RuSi2 (P4/mmm) was studied in r²SCAN (remark: without LO-TO splitting), where its highest Γ-point phonon frequency equals 569 cm-1.
Al3Ni2 (Immm) (biaxially strained by +2% in the (100) plane) was studied in BEEF-vdW, where its theoretical VBM–CBM gap equals 0.00 eV.
Within r²SCAN, RbKInF5 (Pmmm) is found to have a lowest zone-centre optic mode frequency (negative when imaginary) of -38.95 cm-1, a mean electronic dielectric constant ε∞ of 1.898 and an orientationally averaged refractive index in the long-wavelength limit of 1.378.
Lu2Cl3I3 (P-6) (on the lattice of La2Cl3I3) was studied in DD-RSH-CAM, where its theoretical VBM–CBM gap equals 4.85 eV.
AuNiTe2 (R-3m) was studied in SevenNet-l3i5 (machine-learned potential), where its cell volume per atom equals 22.0 Å^3/atom.
Measurements on NiSi (Pnma) find a formation enthalpy of -89.6 kJ/mol (298 K). MnP-type NiSi (Pnma) was studied in BEEF-vdW, where its enthalpy of formation equals -0.45 eV/atom.
Ag2InSr (F-43m) was studied in LDA, where its density of states within about 0.2 eV of the Fermi energy equals 0.601 states/eV per atom, its elastic constant C11 equals 64.50 GPa, its elastic constant C12 equals 66.35 GPa and its elastic constant C44 equals 6.43 GPa.
Within PBEsol, palmierite-type Ba3Nb2O8 (R-3m) ((0001) biaxial strain, ε∥ = -2.4%, ε⊥ = 0) is found to have a lowest zone-centre optic mode frequency (negative when imaginary) of -47.79 cm-1, a mean electronic dielectric constant ε∞ of 4.008, an orientationally averaged refractive index in the long-wavelength limit of 2.002 and a linear birefringence (e-ray index minus o-ray index) of 0.033.
In experiments on TiNi3 (P63/mmc), the volume is 11.67 Å³/atom (diffraction). L12 TiNi3 (Pm-3m) was studied in PBEsol, where its cell volume per atom equals 11.3 Å^3/atom.
In experiments on HLi (Fm-3m), the volume is 8.45 Å³/atom (diffraction). Within PET-MAD-S 1.6 (machine-learned potential), HLi (R3m) is found to have a cell volume per atom of 8.1 Å^3/atom.
InSbSn (P3m1) was studied in LDA, where its density of states within about 0.2 eV of the Fermi energy equals 0.379 states/eV per atom and its average electron speed at the Fermi level equals 9.636 10⁵ m/s.
Experimentally, unstrained NOTa (C2/m) has a smallest direct gap of 2.59 eV (powder, optical). Within optB88-vdW, NOTa (I41md) (biaxially strained by -4.5% in the (001) plane) is found to have a theoretical Eg^dir of 2.162 eV.
Within PBEsol, Ir2NbO8V (Immm) is found to have a longitudinal wave velocity of the polycrystalline aggregate of 6.696 km s⁻¹, a vt (polycrystal) of 3.208 km s⁻¹ and a Debye characteristic temperature from elastic data of 488.2 K.
AsSeCl (C2/m) (at 1 GPa) was studied in PET-MAD-S 1.6+D3(BJ) (machine-learned potential), where its lowest zone-centre optic mode frequency (negative when imaginary) equals 60.44 cm-1.
In the lab, GeO2 (P42/mnm) shows a volume of 9.26 Å³/atom (diffraction). cristobalite-type GeO2 (P41212) was studied in MACE-MPA-0 (machine-learned potential), where its cell volume per atom equals 16.1 Å^3/atom.
Within HSE06, Cu2NiTa (P4/mmm) (fixed TaNiAl2 cell) is found to have a theoretical VBM–CBM gap of 0.00 eV.